DFT results

vdW-DF predicts that SrZrPd2Sb2 (space group R3m) (remark: doubtful: the gap is so narrow that the bands may be crossed or inverted) has a computed direct gap E_g,dir of 0.498 eV.
DFT (PBEsol) gives In4GaAlN6 (space group P3m1) (remark: doubtful) a formation energy from the elements of -0.26 eV atom⁻¹.
PET-OMat-S (machine-learned potential) predicts that anatase (titania) ((110) biaxial strain, ε = -1%) (remark: without LO-TO splitting) has a highest phonon wavenumber at q = 0 (without LO–TO splitting) of 613 cm-1. When unstrained TiO2 (anatase, I41/amd) is measured, the highest zone-centre phonon is 639 cm⁻¹ (powder, Raman).
HSE06@PBE predicts that a 2D sheet of indium monochloride (using the InBr cell parameters) has an ionization potential of 6.06 eV.